Calculated properties

rock salt HfC by PBE => density of states within about 0.2 eV of the Fermi level 0.140 states/eV per atom, shear modulus (Hill average) 182.4 GPa, Young's modulus (Hill average) 436.2 GPa, elastic constant C11 508.0 GPa, elastic constant C12 104.7 GPa, elastic constant C44 170.5 GPa [experimental value: shear modulus = 186 GPa (average shear modulus), Young's modulus = 424 GPa (rock salt), C11 = 500 GPa, C12 = 114 GPa (B1 NaCl, 298 K), C44 = 180 GPa (B1 NaCl, 298 K)]
ordered Si0.5Ge0.5 in P-6m2, +1.6% biaxial strain in the (0001) plane by GFN1-xTB (tight binding) => volume 24 Å³ per atom
SbBN2 in Pmmn by r2SCAN => density of states within about 0.2 eV of the Fermi level 0.221 states/eV per atom
willemite-II Si3N4 by PBEsol => energy of formation -1.2 eV per atom [experimental value: Si3N4 (P63): formation enthalpy = -828 kJ/mol (powder, 298.15 K, fluorine combustion calorimetry)]
KTaO3 in Pm-3m, -3% biaxial strain in the (001) plane by r2SCAN => mean electron mass 0.40 electron masses [experimental value: unstrained KTaO3 (perovskite, Pm-3m): electron mass = 0.8 m_e (density-of-states, Seebeck coefficient)]
HfCoSi2 in Pmma by r2SCAN => density of states within about 0.2 eV of the Fermi level 0.718 states/eV per atom
Ni3CuAl2 in P-6m2 by MACE-MPA-0 (machine-learned potential) => elastic constant C44 36.88 GPa, Poisson's ratio (Hill average) 0.325, longitudinal speed of sound in a polycrystal 5.954 km/s, transverse speed of sound in a polycrystal 3.033 km/s, elastic Debye temperature 443.0 K
Fe7Pd in Cmmm, +1% uniaxial strain along [100] by PBEsol => net moment 2.2 μB per atom
NiAs-type MnSe in P63/mmc, +3% biaxial strain in the (0001) plane by PBE+U => volume 22 Å³ per atom [experimental value: unstrained MnSe (P63mc): volume = 24.70 Å³/atom (diffraction)]
L10 AgAu in P4/mmm, -1% uniaxial strain along [100] by r2SCAN => density of states within about 0.2 eV of the Fermi level 0.272 states/eV per atom, mean Fermi velocity 13.02 10⁵ m/s, energy relative to the unstrained cell 0.044 meV/atom, uniaxial stress, positive in tension -0.408 GPa
ScNbC2 in P4/mmm by MACE-MPA-0 (machine-learned potential) => elastic Debye temperature 759.3 K
ordered AlP0.4As0.4Sb0.2 in Imm2 by WC => theoretical smallest direct gap 0.976 eV
Ga6AlN3As4 in R3m by PBEsol => density 5.324 g/cm³, mean distance to the nearest neighbour 2.158 Å, lattice constant a 3.655 Å, lattice constant c 63.63 Å, mean distance from the N site to its 4 nearest neighbours 2.113 Å
Cs4BiTaCl12 in R-3m by WC => hole mass (harmonic mean over directions) 2.246 m_e
MgSc2PbO6 in Imm2 by LAK => mean electron mass 0.47 electron masses
La3BiAl2O9 in P4/mmm by MACE-MPA-0 (machine-learned potential) => lowest optical phonon at the zone centre (negative if imaginary) -295.3 cm⁻¹
FePtAs in P-62m, -3.6% biaxial strain in the (0001) plane, other dimensions held by PBE => density of states within about 0.2 eV of the Fermi level 1.179 states/eV per atom, spin polarisation near the Fermi level -58.87 %, largest spin moment on one atom 2.466 μB, mean in-plane stress, positive in tension -14.48 GPa
gamma-TiAl in P4/mmm by TPSS => density of states within about 0.2 eV of the Fermi level 0.876 states/eV per atom, mean Fermi velocity 3.775 10⁵ m/s
Ge2CO2 in I-4m2, +0.5% biaxial strain in the (001) plane by PBE0@PBE => theoretical band gap 3.4 eV
VNiCu in Imm2, -3% uniaxial strain along [001] by r2SCAN (remark: doubtful: it includes the strain energy of another functional's geometry) => energy relative to the unstrained cell 11.54 meV/atom
Ag in Fm-3m by GFN1-xTB (tight binding) => volume 19 Å³ per atom [experimental value: volume = 16.87 Å³/atom (diffraction)]
wurtzite MgSe in P63mc by r2SCAN => theoretical band gap 3.4 eV [experimental value: MgSe (zinc blende, F-43m): band gap = 4.05 eV (300 K)]
ordered AuAl1.25Ga0.75 in P-43m by optB88-vdW (remark: doubtful: it includes the strain energy of another functional's geometry) => energy of formation -0.4 eV per atom
WGeSi in I4mm by PBEsol => volume 14 Å³ per atom
ordered Cd0.5Hg0.5S in P3m1 by PBEsol => lattice constant a 4.150 Å, lattice constant c 6.750 Å, density 6.220 g/cm³, mean distance to the nearest neighbour 2.534 Å
W3ReSe2Te6 in Pm by PBE+D3(BJ) => volume 24 Å³ per atom
YSc4N5 in C2/m by MACE-MPA-0 (machine-learned potential) (remark: without LO-TO splitting) => top optical phonon 613 cm⁻¹
Sc2In in P6_3/mmc, +0.5% biaxial strain in the (11-20) plane by PBEsol => lattice constant a 5.006 Å, lattice constant c 6.232 Å, density 5.049 g/cm³, mean distance to the nearest neighbour 2.960 Å, shortest distance from Sc to its first shell of neighbours 2.881 Å, longest distance from Sc to its first shell of neighbours 3.296 Å [experimental value: unstrained Sc2In (P63/mmc): a = 5.05, c = 6.3 Å (powder)]
MgPdTe4 in P2_1/c by SevenNet-0 (machine-learned potential) (remark: without LO-TO splitting) => top optical phonon 189 cm⁻¹
ordered W0.5Mo0.5Al5 in P312 by PBE => density of states within about 0.4 eV of the Fermi level 0.183 states/eV per atom
Au3Cu3Sn2 in Amm2, +3% uniaxial strain along [100] by PBEsol => volume 17 Å³ per atom
ordered In0.25Ga0.125Al0.625N in P3m1, -1.6% biaxial strain in the (0001) plane by PBE => lattice constant a 3.190 Å, lattice constant c 21.37 Å, density 4.818 g/cm³, mean distance to the nearest neighbour 1.927 Å, shortest distance from Ga to its first shell of neighbours 1.939 Å, longest distance from Ga to its first shell of neighbours 1.961 Å